First-principles data

monoclinic InAg₇O₄ (No. 10) by MACE-MPA-0 (machine-learned potential) => B0 40 GPa
fcc Al by r2SCAN => V/N 16 Å³ per atom [experimental value: volume 16.60 Å³/atom (diffraction)]
orthorhombic Pb₄SSeTe₂ (No. 25), +1.6% biaxial (001) strain at constant perpendicular cell length by HSE06 (remark: doubtful: the step to a band edge, which was taken from another method's bands, may not hold here) => calculated E_gap 1.1 eV
hexagonal TaSi₂ by PBEsol => DOS within ~0.2 eV of EF 0.340 states/eV per atom
triclinic KMnW₂O₈ (No. 2) by PBE+U => calculated E_CBM − E_VBM over the mesh k-points only (may exceed the true Eg, taken as 0 if below 0.1 eV) 1.85 eV
PbPt2S2Te (P-4m2), -0.8% biaxial strain in the (100) plane by PET-OMAD-S (machine-learned potential) => V/N 24 Å³ per atom
hexagonal Hf₃Si₃N₈ (No. 174), in the Ge₃Si₃N₈ lattice by PBE => average nearest-neighbor distance ⟨dNN⟩ 1.784 Å, Hf-site bond length averaged over the 4 nearest neighbours 2.016 Å
AlIn5As6 (Cm), +2% uniaxial strain along [010] by PBEsol => a 7.299 Å, unit cell dimension b 13.00 Å, c lattice constant 7.307 Å, theoretical density 5.317 g/cm³, average nearest-neighbor distance ⟨dNN⟩ 2.562 Å, minimum first-shell distance around In 2.612 Å
monoclinic Ta₂NbN₃ (No. 8), (001) biaxial strain, ε = -2.4% by MS2 (remark: doubtful) => DOS within ~0.2 eV of EF 0.035 states/eV per atom
GdOBr (P4/nmm), -3% biaxial strain in the (001) plane by PBE+D3(BJ) (remark: without LO-TO splitting) => highest Γ-point phonon frequency 539 cm-1
trigonal Hg₂SeTe (No. 156), +2% axial strain in the [112̄0] direction by Stillinger-Weber (force field) => strain energy 1.718 meV atom⁻¹, uniaxial normal stress (compression negative) 0.884 GPa
BaB2ZrO6 (R-3), +2% biaxial strain in the (0001) plane by optB88-vdW (remark: doubtful) => reciprocal of the direction-averaged inverse hole effective mass 2.250 m_e
CuAlAsBr (I212121) by PBE => distance from aluminum to the furthest atom in its first coordination sphere 2.528 Å
hexagonal Ga₂NCl (No. 187) by rev-vdW-DF2 => V/N 20 Å³ per atom
orthorhombic Sr₂PdO₃ (No. 71), (100) biaxial strain, ε = +1.5% by PBEsol (remark: doubtful: the gap is so narrow that the bands may be crossed or inverted) => calculated minimum direct band gap 0.348 eV
monoclinic PtNiGeSi (No. 6), (001) biaxial strain, ε = +3% by PBEsol => DOS within ~0.2 eV of EF 0.331 states/eV per atom
hcp Ni (No. 194), pressure: 4.5 GPa by PBEsol (remark: doubtful) => ⟨vF⟩ 1.999 10⁵ m/s
orthorhombic CaCO₃ (No. 62) by SCAN (remark: doubtful) => reciprocal of the direction-averaged inverse hole effective mass 2.911 m_e
NbSSe, sheet by SevenNet-l3i5 (machine-learned potential) => mean 2D Young's modulus 61.14 N/m
rhombohedral CsGeBr3 (R3m), +2% biaxial strain in the (0001) plane, other dimensions held by PBE (remark: without LO-TO splitting) => highest Γ-point phonon frequency 182 cm-1 [experimental value: unstrained CsGeBr3 (R3m): highest zone-centre phonon 160 cm⁻¹ (powder, unpolarised Raman)]
LiNbO3-type MgSiO₃ by rigid-ion Morse (force field) (remark: without LO-TO splitting) => highest Γ-point phonon frequency 950 cm-1 [experimental value: MgSiO3 (R-3): highest zone-centre phonon 802 cm⁻¹ (powder, 293 K, Raman spectroscopy)]
monoclinic NaFeO₂ (No. 12), (001) biaxial strain, ε = -0.75% by PBE => net magnetic moment μ 0.0 μ_B/atom [experimental value: unstrained NaFeO2 (R-3m): saturation moment per atom 1.25 μB (in a saturating field, pulsed-field magnetization to 25 T)]
Al2AsSb (P3m1), +2% uniaxial strain along [0001], other dimensions held by PBE (remark: doubtful: the gap is so narrow that the bands may be inverted) => reciprocal of the direction-averaged inverse hole effective mass 0.170 m_e
α-NaS (P-62m), +3% uniaxial strain along [11-20] by PBEsol => calculated minimum direct band gap 1.709 eV
rhombohedral NbTaCSi (No. 160), pressure: 10 GPa by r2SCAN => V/N 14 Å³ per atom
tetragonal Al₅Ga₃N₈ (No. 81), (100) biaxial strain, ε = -1.2% by PET-OMat-S (machine-learned potential) => V/N 11 Å³ per atom
monoclinic InAlO₃ (No. 12) by SevenNet-0 (machine-learned potential) (remark: without LO-TO splitting) => highest Γ-point phonon frequency 743 cm-1
trigonal InGaAlAs₃ (No. 156) by PBE => V/N 26 Å³ per atom
SnSi3C2Ge2 (P3m1), -2% biaxial strain in the (0001) plane by LDA => a 3.496 Å, c lattice constant 24.13 Å, theoretical density 4.840 g/cm³, average nearest-neighbor distance ⟨dNN⟩ 2.050 Å, minimum first-shell distance around Ge 2.260 Å, distance from germanium to the furthest atom in its first coordination sphere 2.374 Å
orthorhombic Cu₄PdNiSn₂ (No. 25), (001) biaxial strain, ε = -2% by MACE-MPA-0 (machine-learned potential) => strain energy 6.710 meV atom⁻¹, mean in-plane stress (negative in compression) -3.760 GPa
tetragonal YCd₄PO₄ (No. 123) by PBE => B0 87 GPa
hexagonal AlB₂As₃ (No. 187), pressure: 0.5 GPa by revPBE+D3(BJ) => DOS within ~0.4 eV of EF 0.260 states/eV per atom